VIrAl2 (P4/mmm) | SCAN | volume per atom: 13.7 Å3/atom
cesium rubidium yttrium iodide (CsRb₂YI₆) (R3) | PBEsol | volume per atom: 51.9 Å3/atom
Ba2Ca2Ag4As3P (Cm) | PBEsol | volume per atom: 23.5 Å3/atom
strontium gold zinc silicide (Sr₂Au₂ZnSi₅) (Amm2), +0.5% uniaxial strain along [100] | r²SCAN | volume per atom: 19.8 Å3/atom
B2 YZn (Pm3̄m) | r²SCAN | volume per atom: 22.6 Å3/atom [expt.: volume = 22.90 Å³/atom (diffraction)]
ordered Zn₀.₇₅Hg₀.₂₅S₀.₅Se₀.₅ (C2) | r2SCAN+D3(BJ) | volume per atom: 22.2 Å3/atom
CrPdFeNi3 (R3m) | PET-OMat-S (machine-learned potential) (remark: not the ground state) | volume per atom: 12.4 Å3/atom
Hf2 Se1 Te5 Zr1 (P3m1), at 6 GPa | r2SCAN+D3(BJ) | volume per atom: 25.9 Å3/atom
Au2 Cd1 Si1 Te4 (I4̄2m) | PBEsol | volume per atom: 30.2 Å3/atom
ZrPt₈ intermetallic (I4/mmm) | r2SCAN+SOC | volume per atom: 15.7 Å3/atom
berndtite (tin disulfide) (P3̄m1), at 4.5 GPa | r2SCAN+D3(BJ) | volume per atom: 20.7 Å3/atom
SrCuAg intermetallic (P6̄m2) | PET-OMat-S (machine-learned potential) | volume per atom: 24.8 Å3/atom
Ta₂RhRu intermetallic (P4/mmm) | PBEsol | volume per atom: 15.5 Å3/atom
HfTaMo₄ intermetallic (Cmmm) | r2SCAN+SOC | volume per atom: 16.7 Å3/atom
Ag1 Ba2 Br1 O2 (R3̄m) | PBEsol | volume per atom: 26.2 Å3/atom
RuWO4 (I41md) | SG4 | volume per atom: 10.8 Å3/atom
nickel gallium selenide (NiGa₂Se₄) (P4̄2m) | AM05 | volume per atom: 22.7 Å3/atom
HfPt₂Ga intermetallic (P6₃/mmc) | r²SCAN | volume per atom: 17.0 Å3/atom
lead tin selenide (PbSn₅Se₆) (C2/m) | SOGGA11 | volume per atom: 26.1 Å3/atom
cadmium telluride (P4₂/mnm) | Stillinger-Weber (force field) | volume per atom: 36.8 Å3/atom [expt.: CdTe (F-43m): volume = 34.01 Å³/atom (diffraction)]
AuPt intermetallic (Pmmn) | r²SCAN | volume per atom: 16.4 Å3/atom
cesium sodium molybdenum chloride (CsNaMoCl₆) (P312), -1.2% biaxial strain in the (0001) plane | PBEsol | volume per atom: 32.9 Å3/atom
MgSc₂Zr intermetallic (P4/mmm) | HSE06 | volume per atom: 23.9 Å3/atom
ordered MgSe₀.₂₅Te₀.₇₅ (I4̄2m), +0.8% biaxial strain in the (001) plane | PBEsol | volume per atom: 31.6 Å3/atom